{"formula": "K2MnZr2Se6", "sg": "C2/m", "xc": "r2SCAN+rVV10", "theoretical band gap [eV]": 1.15}
{"formula": "nickel nitrate", "sg": "R-3", "xc": "HSE06", "theoretical band gap [eV]": 4.94}
{"formula": "Na3U3TaN8", "sg": "R-3m", "xc": "r2SCAN", "theoretical band gap [eV]": 0.59}
{"formula": "La4Co3CrO12", "sg": "P-1", "xc": "HSE06", "theoretical band gap [eV]": 2.26}
{"formula": "Y4AuGa12", "sg": "Im-3m", "xc": "r2SCAN", "theoretical band gap [eV]": 0.00}
{"formula": "LaAg2CuF8", "sg": "P-1", "xc": "HSE06", "theoretical band gap [eV]": 0.00}
{"formula": "K8Na3Tl13", "sg": "R-3m", "experiment": "band gap = 0 eV (metallic, no gap)", "xc": "r2SCAN", "theoretical band gap [eV]": 0.00}
{"formula": "K4Cu3Br10", "sg": "I4/mmm", "xc": "HSE06", "theoretical band gap [eV]": 0.00}
{"formula": "Cs4MgCl6", "sg": "R-3c", "xc": "HSE06", "theoretical band gap [eV]": 6.06}
{"formula": "Hg2Zn2O2(SeO4)2·H2O", "sg": "Pbcm", "xc": "HSE06", "theoretical band gap [eV]": 3.37}
{"formula": "CaPbO3", "sg": "Pnma", "xc": "HSE06", "theoretical band gap [eV]": 1.71}
{"formula": "tetragonal lithium manganese(III) oxide", "sg": "I4_1/amd", "xc": "HSE06", "theoretical band gap [eV]": 3.42}
{"formula": "CuGa4AlTe8", "sg": "P-42m", "xc": "HSE06", "theoretical band gap [eV]": 0.96}
{"formula": "Tutton salt Cs2Mg(SeO4)2·6H2O", "xc": "r2SCAN", "theoretical band gap [eV]": 4.91}
{"formula": "Sc5Ir6Sn", "sg": "Immm", "xc": "r2SCAN", "theoretical band gap [eV]": 0.00}
{"formula": "Na3AlS3", "sg": "P21/c", "xc": "HSE06", "theoretical band gap [eV]": 4.07}
{"formula": "GdDyCCl2", "sg": "P3m1", "xc": "HSE06", "remark": "4f levels left out", "theoretical band gap [eV]": 1.28}
{"formula": "GaPO2S2", "sg": "P1", "xc": "r2SCAN", "theoretical band gap [eV]": 3.50}
{"formula": "Fr2Te", "sg": "Fm-3m", "xc": "HSE06", "theoretical band gap [eV]": 2.12}
{"formula": "Ba2Nd2Co4O11", "sg": "P2/m", "xc": "HSE06", "remark": "4f levels left out", "theoretical band gap [eV]": 0.00}
{"formula": "GaTeI", "sg": "Pmn2_1", "xc": "HSE06", "theoretical band gap [eV]": 2.27}
{"formula": "NiRuRhIr", "sg": "R3m", "xc": "HSE06", "theoretical band gap [eV]": 0.00}
{"formula": "InAlF4", "sg": "C2/m", "xc": "HSE06", "theoretical band gap [eV]": 2.80}
{"formula": "Sc2FeAl", "sg": "P4/mmm", "xc": "r2SCAN", "theoretical band gap [eV]": 0.00}